Simulation summary

DFT (LDA) run on tetragonal LiBrF (I4/mmm) (remark: doubtful: the gap is so narrow that the bands may be crossed or inverted) finished: calculated min. direct gap = 0.462 eV
GW (G₀W₀@PBE) run on tetragonal hafnium titanate (I-4m2), under uniaxial strain of +3% in the [001] direction, other dimensions fixed finished: calculated min. direct gap = 4.231 eV
DFT-PBE run on GeSnS2Se2, two-dimensional structure finished: calculated min. direct gap = 0.420 eV
GW (G₀W₀@PBE) run on tetragonal yttrium niobate (P-4m2), under 2 GPa pressure finished: calculated min. direct gap = 3.132 eV; vs observed: YNbO4 (monoclinic fergusonite, C2/c) at ambient pressure: band gap = 4.55 eV (powder, UV-vis diffuse reflectance)
DFT-PBE run on monoclinic Al3InZn2O8 (Cm), (010) in-plane biaxial strain of -3% finished: calculated min. direct gap = 2.265 eV
PBEsol0 run on YIn2N3 (P-3m1) finished: calculated min. direct gap = 2.394 eV
DFT-HSE06 run on titanium disulfide, two-dimensional structure finished: calculated min. direct gap = 1.087 eV
GLLB-SC run on monoclinic Sn2GeSi3N8 (Pm) finished: calculated min. direct gap = 3.455 eV
GW (G₀W₀@PBE) run on tetragonal hydrogen bromide (I4mm) finished: calculated min. direct gap = 7.070 eV
HSEsol run on monoclinic VNb2TaO10 (Pm), under uniaxial strain of +2% in the [010] direction, other dimensions fixed finished: calculated min. direct gap = 3.084 eV
HSE06@PBE run on cubic perovskite lead hafnate finished: calculated min. direct gap = 3.526 eV; vs observed: PbHfO3 (perovskite, Pbam): band gap = 3.4 eV (optical measurement)
DFT-PBE run on tetragonal Zn2Na2SiSe (P4mm) finished: calculated min. direct gap = 0.449 eV
PBE+D3(BJ) run on monoclinic AlGa3O6 (Cm) finished: calculated min. direct gap = 2.340 eV; vs observed: Al0.5Ga1.5O3 (alloy, monoclinic beta, C2/m): band gap = 5.15 eV (film, XPS energy loss onset)
WC run on rhombohedral NbKS3 (R3m) finished: calculated min. direct gap = 1.329 eV
HSE06@PBE run on orthorhombic Zr2BiNaO6 (Pmm2) finished: calculated min. direct gap = 4.918 eV
HSE06@PBE run on Ba2S3 (I41md) finished: calculated min. direct gap = 2.638 eV